First-principles data

With GGA-PBEsol, we obtain for La2PdAgGe2 (P-6m2) an atomic volume of 22.9 Å³/atom.
Calculations on Pd4Nb5As4 (I4/m) with GGA-PBEsol yield an atomic volume of 15.8 Å³/atom. In experiments on Pd4Nb5As4 (I4/m), the volume is 15.89 Å³/atom (diffraction).
With r²SCAN, we obtain for BeCd2Te3 (Cmc21) an atomic volume of 30.4 Å³/atom.
Calculations on HgZn4S3Te2 (Cm) with HSE yield an atomic volume of 24.3 Å³/atom.
Calculations on Ti2TaO6 (P42/mnm) with SevenNet-l3i5 (machine-learned potential) yield an atomic volume of 11.2 Å³/atom.
With r²SCAN, we obtain for WSiGe (P3212) an atomic volume of 14.2 Å³/atom.
Calculations on Sn2BaGe (I-42m) with HSEsol yield an atomic volume of 28.2 Å³/atom.
With PET-OMat-S (machine-learned potential), we obtain for Li4CaP2 (C2/m) an atomic volume of 16.6 Å³/atom.
With GGA-PBEsol, we obtain for InVF3 (C2/m) an atomic volume of 18.0 Å³/atom.
With PET-OMAD-S (machine-learned potential), we obtain for Ta4HfC3N (Cm) an atomic volume of 12.1 Å³/atom.
With PET-OMat-S+D3(BJ) (machine-learned potential), we obtain for Ac2SeTeH2 (P-3m1) an atomic volume of 22.1 Å³/atom.
Calculations on CrMo4Nb (P4/mmm) with r2SCAN+rVV10 yield an atomic volume of 15.2 Å³/atom.
Calculations on GaHgCdCuSe4 (C2) with GGA-PBEsol yield an atomic volume of 24.9 Å³/atom.
With MACE-MPA-0 (machine-learned potential), we obtain for PtNi3Co4W4Ti4 (Immm) an atomic volume of 13.5 Å³/atom.
Calculations on wurtz-stannite HgCu2SiS4 with PET-MAD-S 1.6+D3(BJ) (machine-learned potential) yield an atomic volume of 18.9 Å³/atom.
Calculations on HfCu2S3 (P21/m) with HSE yield an atomic volume of 19.6 Å³/atom.
Calculations on Rb2TiBrCl5 (I4mm) with PET-OMat-S (machine-learned potential) yield an atomic volume of 30.9 Å³/atom.
Calculations on VHf2S6 (R-3) with rVV10 yield an atomic volume of 21.1 Å³/atom.
Calculations on YTi2Al4 (I4/mmm) with GGA-PBEsol yield an atomic volume of 18.0 Å³/atom.
Calculations on Tl3AlAu4Ti4 (P-43m) with HISS yield an atomic volume of 20.3 Å³/atom.
Calculations on InAl2BP4 (Amm2) with HSE yield an atomic volume of 19.3 Å³/atom.
With r²SCAN, we obtain for Lu2SiGeO7 (Cm) an atomic volume of 13.1 Å³/atom.
With r²SCAN, we obtain for Mo2TaTi2 (R-3m) an atomic volume of 16.4 Å³/atom.
Calculations on ZnAgPdBa (R3m) with PET-OMat-S (machine-learned potential) yield an atomic volume of 25.6 Å³/atom.
With r²SCAN, we obtain for AlHf2Si2 (Immm) an atomic volume of 16.6 Å³/atom.
With r²SCAN, we obtain for Cd3BeSe4 (P-43m) an atomic volume of 25.5 Å³/atom.
Calculations on Cu8AgPt3 (C2/m) with r2SCAN+rVV10 yield an atomic volume of 12.8 Å³/atom.
With HSE06+D3(BJ), we obtain for CdHgV2O6 (P1) an atomic volume of 14.8 Å³/atom.
With GGA-PBEsol, we obtain for CuIrMg4 (P4/mmm) an atomic volume of 16.9 Å³/atom.
Calculations on IrKCs2F6 (Fm-3m) with BLYP yield an atomic volume of 20.3 Å³/atom.
Calculations on Al8Au (I4/mmm) with EAM (force field) yield an atomic volume of 16.7 Å³/atom.
Calculations on BiZnSrH (P3m1) with PET-OMat-S (machine-learned potential) yield an atomic volume of 23.1 Å³/atom.